{"compound": "orthorhombic CoAl2", "space_group": "Cmmm, #65", "system": "pressure: 10 GPa", "method": "PBE", "theoretical band gap [eV]": 0.00}
{"compound": "monoclinic YLuTa2O8", "space_group": "C2, #5", "system": "+1% axial strain in the [010] direction", "method": "r2SCAN", "theoretical band gap [eV]": 4.57}
{"compound": "orthorhombic LiAuClI", "space_group": "Pmm2, #25", "method": "PBE+D3", "theoretical band gap [eV]": 1.27}
{"compound": "ScInAl2N4", "space_group": "P3m1", "method": "GW (G0W0 from PBE)", "theoretical band gap [eV]": 2.62}
{"compound": "cubic Sr2HfPbO6", "space_group": "Fm-3m, #225", "system": "pressure: 3 GPa", "method": "PBE0@PBE", "theoretical band gap [eV]": 5.19}
{"compound": "tetragonal NaMn2InSe4", "space_group": "I-42m, #121", "method": "HSE06", "theoretical band gap [eV]": 2.68}
{"compound": "orthorhombic TaNbAsP", "space_group": "Imm2, #44", "system": "biaxially strained by -3% in the (010) plane", "method": "PBE", "theoretical band gap [eV]": 0.00}
{"compound": "cubic Ag2O", "system": "pressure: 2 GPa", "expt.": "Ag2O (Pn-3m) at ambient pressure: band gap 1.35 eV (approximate)", "method": "LDA", "theoretical band gap [eV]": 0.16}
{"compound": "Ga2TeSe", "space_group": "P3m1", "system": "P3m1 order with 40% unlike pairs", "expt.": "GaTe0.5Se0.5 (alloy, monoclinic, C2/m): band gap 1.8 eV (nanostructure, photoluminescence)", "method": "HSE06@PBE", "theoretical band gap [eV]": 0.71}
{"compound": "orthorhombic Sn2TeSe", "space_group": "Pmc21, #26", "system": "with the lattice vectors of Ge2TeSe", "method": "rVV10", "theoretical band gap [eV]": 0.00}
{"compound": "wurtzite ZnTe", "space_group": "P63mc", "expt.": "ZnTe (P63mc): band gap 2.3 eV (nanostructure, micro-photoluminescence of single nanowires at room temperature)", "method": "HSE03", "theoretical band gap [eV]": 2.11}
{"compound": "4H-SiC", "system": "+0.5% axial strain in the [0001] direction", "expt.": "unstrained SiC (4H, P63mc): band gap 3.26 eV (below 5 K)", "method": "PBE", "theoretical band gap [eV]": 2.19}
{"compound": "orthorhombic Ir2PtNi", "space_group": "Pmmm, #47", "method": "revTPSS", "theoretical band gap [eV]": 0.00}
{"compound": "cubic Pb2SnTiO6", "space_group": "Fm-3m, #225", "system": "pressure: 4.5 GPa", "method": "HSE06", "theoretical band gap [eV]": 4.29}
{"compound": "orthorhombic Co2RuPtSi8", "space_group": "Pmm2, #25", "method": "revPBE", "theoretical band gap [eV]": 0.00}
{"compound": "orthorhombic Mg3ZnS3Se", "space_group": "Pmm2, #25", "system": "biaxially strained by -2% in the (001) plane", "method": "HSE06@PBE", "theoretical band gap [eV]": 3.59}